DFT results

1. SrAg2PbCl6 (space group R-3), uniaxial [1-100] strain of +0.75%: MN12-SX (remark: doubtful: the k-points may have missed a band edge, or a crossing of bands) calculated VBM–CBM gap 4.6 eV
2. Hf3TaBi2P2 (space group P3m1): r²SCAN+SOC mean atomic volume 21 Å³ per atom
3. BaWSe4 (space group I4_1/amd), -1% (001) biaxial strain: r2SCAN meta-GGA lowest ω_opt(Γ) (< 0 if imaginary) -28.81 cm-1
4. CaSnPbTe3 (space group Imm2): GW (G0W0@r²SCAN) calculated VBM–CBM gap 1.3 eV
5. SnCl4 (space group I-42m): HSE06+D3 (remark: without LO-TO splitting) highest phonon wavenumber at q = 0 (without LO–TO splitting) 390 cm-1
6. Al2B4As5P (space group Cm): r²SCAN+rVV10 mixing energy relative to AlB2As3 and AlB2P3 in the P3m1 structure 12.78 meV atom⁻¹
7. TiS (space group P-6m2): revTPSS mean atomic volume 15 Å³ per atom; vs experiment: TiS (R-3m): volume 14.86 Å³/atom (diffraction)
8. Cu4In (space group I4/m): r²SCAN+D4 mean atomic volume 13 Å³ per atom
9. ordered InP0.4Sb0.6 (space group Imm2): r2SCAN meta-GGA cell length a 4.449 Å, unit-cell edge length b 22.23 Å, unit cell dimension c 6.287 Å, theoretical density 5.348 g/cm3, mean nearest-neighbour (NN) spacing 2.649 Å
10. ordered Ge0.5Si0.5S2 (space group I-4): PET-MAD-S 1.6 (machine-learned potential) stiffness matrix element C44 30.72 GPa, Hill-averaged Poisson ratio 0.225, aggregate compressional wave velocity VP 4.375 km s⁻¹, transverse sound velocity vt of the polycrystalline aggregate 2.605 km s⁻¹, Debye temperature (elastic) 300.5 K
11. Mg2TiAl (space group P4/mmm), on the lattice of Mg2TiSn: rSCAN D(E) averaged from about 0.2 eV below to about 0.2 eV above EF 0.586 states/eV per atom, average Fermi velocity 3.755 10⁵ m/s
12. BaAgAuGa2 (space group Imm2): PET-OMat-S (machine-learned potential) lowest ω_opt(Γ) (< 0 if imaginary) 41.78 cm-1